vdW-DF-cx run on spinel CdFe2O4 finished: spin moment of Fe = 3.57 μB
RPBE run on CaFe4Sb12 skutterudite finished: spin moment of Fe = 0.66 μB
AM05 run on spinel Fe2GeO4 finished: spin moment of Fe = 3.39 μB [experimental value: ordered moment = 4.05 μB (for Fe, the largest amplitude of a modulated moment, at 1.8 K, by neutron diffraction, on a powder)]
rVV10 run on Tb3Fe5O12 (Ia-3d) (remark: 4f moments left out) finished: spin moment of Fe = 3.50 μB
PBEsol with its own U and V run on orthorhombic YFeO3, DFT+U geometry obtained with the r2SCAN functional finished: spin moment of Fe = 3.88 μB
RPBE run on double perovskite Cs2NaFeCl6 (Fm-3m, #225) finished: spin moment of Fe = 3.91 μB [experimental value: ordered moment = 3.4 μB (for Fe, 1.5 K, neutron powder diffraction)]
DFT (PBEsol) run on L21 Fe2VSn finished: spin moment of Fe = 1.24 μB, spin moment of V = 0.00 μB
vdW-DF-cx run on inverse spinel MgFe2O4 (Imma, #74) finished: spin moment of Fe = 3.38 μB [experimental value: MgFe2O4 (spinel, Fd-3m): ordered moment = 2.48 μB (for Fe, Fe3+ on octahedral B site, 14 mol% Mg on A sites, neutron diffraction)]